DFT results

Crystal; Space group; Theory; Average volume per atom [Å^3/atom]; measured
Cu2SiS3; Imm2; r²SCAN; 17.5; -
Ag3BiTe4; C2/m; r2SCAN+rVV10; 29.2; -
UPtAl; P-62m; r²SCAN; 19.9; -
BaGa; R-3m; vdW-DF-cx; 37.4; -
KSrTa2O6; P4/mmm; GGA-PBEsol; 12.8; -
rock-salt terbium monoselenide; -; r2SCAN+rVV10; 23.8; volume 23.65 Å³/atom (diffraction)
Li5Cu4P6; Immm; r²SCAN; 14.1; -
Ag16In8Al8OSe31; P1; HSEsol; 25.2; -
BaGeSi3O9; Ama2; r²SCAN; 12.7; -
Ba12PtAu6; Im-3; r²SCAN; 39.7; -
Hg7Cd24RuTe32; P-43m; r2SCAN+rVV10; 34.5; -
ZnInAsTe; Pmn2_1; r2SCAN+rVV10; 28.2; -
FeBeB; Cmcm; r²SCAN; 8.0; -
Sr2Mn3O8; R-3m; r²SCAN; 12.6; -
LiBiS2; I41/amd; r2SCAN+rVV10; 21.3; -
Mg3InV16O36; P1; HSE06; 11.7; -
SrCa3Pt; Cmmm; r²SCAN; 35.3; -
breithauptite (nickel monoantimonide); P6_3/mmc; r²SCAN; 17.1; volume 17.22 Å³/atom (diffraction)
SmCuPb; P63mc; r²SCAN; 23.3; -
barium tetraborate (BaB4O7); Pnma; r²SCAN; 8.9; -
Ag4TeSe5; P1; r²SCAN; 26.3; -
Mg3ZnS4; Pmn21; r²SCAN; 21.9; -
Ge3SiO8; P3_221; r2SCAN0; 13.3; -
Zr2VAl3; R-3m; r²SCAN; 17.9; -